Computed values

HSE06 predicts that Ba3NF3 (P21/m, #11) has an a-axis lattice constant of 7.627 Å, a b of 4.041 Å and a lattice parameter c of 10.64 Å.
r²SCAN predicts that Nb3Ga2C (P4132, #213) has an a-axis lattice constant of 7.058 Å, a density ρ of 8.128 g/cm3, an average nearest-neighbour interatomic distance of 2.344 Å and a minimum distance between any two atoms of 2.208 Å.
r2SCAN+D3(BJ) predicts that HfZrI4Cl2 (C2, #5) has an a-axis lattice constant of 7.282 Å, a b of 12.39 Å, a lattice parameter c of 6.286 Å, a density ρ of 4.965 g/cm3, an average nearest-neighbour interatomic distance of 2.705 Å and a cell angle beta (conventional cell) of 90.27 degrees.
When Mg2C3 (Pnnm) is measured, a = 5.279 Å (powder X-ray diffraction, on the paper's own axes) and the density is 2.21 g/cm³ (X-ray density). HSE06 predicts that α-magnesium sesquicarbide has an a-axis lattice constant of 5.266 Å, a b of 6.399 Å, a lattice parameter c of 3.720 Å, a density ρ of 2.243 g/cm3, an average nearest-neighbour interatomic distance of 1.668 Å and a mean interatomic distance between magnesium and its 5 nearest neighbouring atoms of 2.284 Å.
r²SCAN predicts that NaHgSe (C2/m, #12) has an a-axis lattice constant of 7.330 Å, a b of 5.391 Å and a lattice parameter c of 8.705 Å.
r²SCAN predicts that the point defect Cr_{Mo} (site 1 of 2) in δ-molybdenum mononitride (P63mc, #186) (substituted fraction x = 1/16) has an a-axis lattice constant of 5.724 Å, a lattice parameter c of 5.604 Å, a mean dopant–neighbour distance over the 6 closest atoms of 2.115 Å and a change in average atomic volume of -1.054 %.
PBEsol predicts that a (11-20) thin film of Cs2KI3 (roughly 10 Å in thickness, corresponding to a {110} face of the cubic parent) has an a-axis lattice constant of 9.070 Å, a b of 12.94 Å, an average nearest-neighbour interatomic distance of 3.572 Å and an out-of-plane distance between the outermost atoms of 8.182 Å.
r²SCAN predicts that the point defect P_{Te} (next to 2 Cu) in YCuTe2 (P2/m, #10) (substituted fraction x = 1/16) has an a-axis lattice constant of 6.881 Å, a b of 4.288 Å, a lattice parameter c of 7.469 Å, a mean dopant–neighbour distance over the 2 closest atoms of 2.258 Å and a change in average atomic volume of -1.788 %.
HSE06 gives the point defect Ga_{In} (site 1 of 4) in a sheet of In4Se3S (x_Ga = 25%) an a-axis lattice constant of 3.931 Å, a b of 6.807 Å, an out-of-plane distance between the outermost atoms of 5.205 Å, a mean dopant–neighbour distance over the 4 closest atoms of 2.504 Å and a per-atom area change ΔA/A0 of -3.399 %.
r²SCAN predicts that Ti3TaC3 (Cmcm) has an a-axis lattice constant of 8.712 Å, a b of 8.630 Å, a lattice parameter c of 4.327 Å, a density ρ of 7.363 g/cm3, an average nearest-neighbour interatomic distance of 2.117 Å and a mean interatomic distance between titanium and its 5 nearest neighbouring atoms of 2.152 Å.
Experimentally, TlCuF3 (I4/mcm) has a = 6.083, c = 7.866 Å (tetragonal distorted perovskite). r²SCAN gives TlCuF3 (I4/mcm, #140) an a-axis lattice constant of 6.023 Å and a lattice parameter c of 7.847 Å.
PBEsol gives Ag5F6 (C2/m, #12) an a-axis lattice constant of 5.483 Å, a b of 9.704 Å, a lattice parameter c of 6.655 Å, a density ρ of 6.702 g/cm3, an average nearest-neighbour interatomic distance of 2.287 Å and a cell angle beta (conventional cell) of 113.9 degrees.
r²SCAN gives the point defect Br_{Se} (6-fold site) in Ba3MgY3Se8 (R-3m, #166) (substituted fraction x = 1/16) an a-axis lattice constant of 8.378 Å, a lattice parameter c of 22.42 Å, a mean dopant–neighbour distance over the 6 closest atoms of 3.137 Å and a change in average atomic volume of -0.001 %.
r²SCAN predicts that the point defect Pb_{Ga} in Ca3Ga2P4 (C2/c, #15) (x_Pb = 25%) has an a-axis lattice constant of 12.68 Å, a b of 9.978 Å, a lattice parameter c of 6.724 Å, a mean dopant–neighbour distance over the 4 closest atoms of 2.689 Å and a change in average atomic volume of 5.912 %.
r²SCAN predicts that the point defect Pt_{Co} in Zr2Co3Al (P63/mmc, #194) (x_Pt = 16.7%) has an a-axis lattice constant of 5.120 Å, a lattice parameter c of 7.737 Å, a mean dopant–neighbour distance over the 12 closest atoms of 2.742 Å and a change in average atomic volume of 3.607 %.
r²SCAN predicts that Cd5Hg3S8 (P3m1, #156) has an a-axis lattice constant of 4.181 Å and a lattice parameter c of 27.20 Å.